Computed values

We ran PBE on Ba2YInTe5 (space group No. 36) and found that its mean atomic volume is 37.3 Å^3/atom. Experiment gives Ba2YInTe5 (Cmc21) a volume of 35.49 Å³/atom (153 K, diffraction).
We ran revPBE+D3 on delafossite CuFeO2 (space group No. 166) (remark: in its own antiferromagnetic order) and found that its net magnetization is 0.00 μ_B/atom. In experiments on CuFeO2 (R-3m), the saturation moment per atom is 1.25 μB (delafossite, rhombohedral, powder, in a saturating field, 8 K, pulsed-field magnetization).
We ran PBE+D3 on Co2FeGa (space group Fm-3m) and found that its length of lattice vector a is 5.664 Å. In the lab, it shows a = 5.751 Å (powder X-ray diffraction).
We ran PBE0 on Be2(BO3)(OH) (space group No. 61) and found that its calculated band gap Eg is 8.48 eV.
When rutile MgF2 (space group P42/mnm) is calculated with PBEsol, harmonic, on the crystal relaxed again in that, the highest Γ-point phonon frequency including LO-TO splitting is 605 cm⁻¹.
When copper metaborate CuB2O4 is calculated with PBE+D3, the length of lattice vector a is 11.539 Å and the lattice parameter c is 5.652 Å. When CuB2O4 (I-42d) is measured, a = 11.506, c = 5.644 Å (diffraction).
When NaSb (space group No. 14) is calculated with r2SCAN, the mean atomic volume is 29.8 Å^3/atom. When NaSb (P21/c) is measured, the volume is 29.80 Å³/atom (diffraction).
When perovskite KZnF3 (space group Pm-3m) (on the r2SCAN structure) is calculated with r2SCAN with independent particles and HSE06's gap, at long wavelengths, the refractive index is 1.48 and the linear birefringence is 0.000. Experimentally, KZnF3 (Pm-3m) has a refractive index of 1.53 (at 589 nm).
We ran CAM-B3LYP on γ-CsPbI3 (r2SCAN+rVV10 optimized structure) and found that its calculated band gap Eg is 4.68 eV.
We ran vdW-DF-cx on orthorhombic LaInO3 (space group Pnma) and found that its length of lattice vector a is 5.955 Å, its b is 8.223 Å and its lattice parameter c is 5.711 Å. As measured, it has a = 5.932, b = 8.214, c = 5.718 Å (powder XRD, on the paper's own axes).
When B20 RuGe is calculated with HSEsol, the calculated Eg^dir is 0.70 eV. In experiments on it, the band gap is 0.15 eV (B20 cubic, ceramic, electrical resistivity).
When Gd4GaSbS9 (space group No. 41) is calculated with r2SCAN+D4, the length of lattice vector a is 13.555 Å, the b is 13.914 Å and the lattice parameter c is 14.134 Å. In the lab, it shows a = 13.573, b = 13.896, c = 14.098 Å (293 K, diffraction, on the paper's own axes).
We ran r2SCAN on USi3 (space group No. 221) and found that its cohesive energy E_coh is 5.17 eV atom⁻¹.
When antifluorite Rb2S (space group Fm-3m) is calculated with MACE-MPA-0 (a learned potential that was trained on PBE), at its own relaxed structure and not DFT's, the formation enthalpy is -1.01 eV atom⁻¹. Experiment gives it a formation enthalpy of -361 kJ/mol (298 K).
When CaGeO3 perovskite (space group Pnma) is calculated with B3LYP, the bulk modulus K is 185 GPa. As measured, CaGeO3 (Pnma) has a bulk modulus of 194 GPa (GdFeO3-type perovskite, isothermal, from high-pressure compression).
When NaAlGe (space group No. 129) is calculated with LDA, the formation enthalpy is -0.22 eV atom⁻¹.
We ran RPBE on KEuGeS4 (space group No. 4) and found that its length of lattice vector a is 6.867 Å, its b is 6.945 Å, its lattice parameter c is 9.037 Å and its unit-cell angle β is 106.41 deg.
When monoclinic CrS is calculated with RPBE (remark: in its own antiferromagnetic order), the net magnetization is 0.00 μ_B/atom.
We ran r2SCAN on rock-salt EuO and found that its isotropic shear modulus is 65.5 GPa, its aggregate Poisson's ratio is 0.246, its elastic constant C11 is 219 GPa, its elastic constant C12 is 51.2 GPa, its elastic constant C13 is 51.2 GPa and its elastic constant C33 is 219 GPa. Experimentally, EuO (Fm-3m) has a C11 of 192 GPa (single crystal, 78 K, ultrasonic velocities) and a C12 of 42 GPa (ultrasonic velocity).
When NaV2O4 (space group No. 15) is calculated with BEEF-vdW, the mean atomic volume is 12.1 Å^3/atom. In the lab, it shows a volume of 11.58 Å³/atom (293 K, diffraction).
We ran AM05 on delta′-LiAl3 and found that its length of lattice vector a is 3.995 Å. When LiAl3 (Pm-3m) is measured, a = 4.01 Å (δ' (L1_2), precipitate in Al-Li alloys).
We ran PBE on Sr2(VO)3(SeO3)5 (space group No. 62) and found that its formation enthalpy is -1.67 eV atom⁻¹.
When rock-salt SrO (space group No. 225) is calculated with r2SCANh, the calculated band gap Eg is 4.61 eV. Experimentally, it has a band gap of 5.8 eV.
When matlockite-type SrClF is calculated with revTPSS, the bulk modulus K is 51 GPa. As measured, it has a bulk modulus of 61 GPa.
When YCrO4 (space group No. 141) is calculated with vdW-DF-cx, the net magnetization is 0.17 μ_B/atom.
When RuGa2 (space group No. 70) is calculated with BEEF-vdW, the length of lattice vector a is 4.811 Å, the b is 8.307 Å and the lattice parameter c is 8.800 Å. When it is measured, a = 8.19, c = 8.712 Å (orthorhombic TiSi2 type, ceramic, powder XRD, on the paper's own axes).
We ran PET-OMAD, harmonic, on a structure that the potential relaxed and DFT didn't on K4Nb6O17 (space group No. 33) (remark: without LO-TO splitting) and found that its highest phonon wavenumber at q = 0 (without LO–TO splitting) is 886 cm⁻¹.
We ran r2SCAN0 on Ca2AlNbO6 (space group P21/c) and found that its formation enthalpy is -3.32 eV atom⁻¹.
When stannite Cu2CdSnSe4 (space group No. 121) is calculated with r2SCAN, the length of lattice vector a is 5.853 Å and the lattice parameter c is 11.467 Å. In experiments on it, a = 5.832 Å (tetragonal).
We ran vdW-DF2 on rutile MnF2 (space group P42/mnm) and found that its mean atomic volume is 13.9 Å^3/atom. Experiment gives it a volume of 13.10 Å³/atom (diffraction).
When Cs2HgSe2 (space group Pbam) is calculated with r2SCAN+rVV10, the mean atomic volume is 40.0 Å^3/atom. When Cs2HgSe2 (Pbam) is measured, the volume is 39.83 Å³/atom (100 K, diffraction).
When wurtzite ZnS (based on the r2SCAN crystal structure) is calculated with B3LYP, the calculated band gap Eg is 3.71 eV. In experiments on ZnS (P63mc), the band gap is 3.91 eV (2H, 2 K, gap at Gamma).